{"compound": "Bi₄BrO₄P", "space_group": "#12", "method": "PBE+D3", "volume [Å³ per atom]": 19.8}
{"compound": "ordered CdS₀.₇₅Se₀.₂₅", "space_group": "#156", "method": "Stillinger-Weber (force field)", "volume [Å³ per atom]": 25.5}
{"compound": "ZrTi2Mo2N5", "space_group": "C2/m", "system": "-2% biaxial strain in the (001) plane", "method": "GGA-PBE", "volume [Å³ per atom]": 10.2}
{"compound": "cubic double perovskite MnO₆Sr₂W", "method": "PET-OMat-S (machine-learned potential)", "volume [Å³ per atom]": 13.6, "observed": "MnO6Sr2W (P21/c): volume 12.92 Å³/atom (diffraction)"}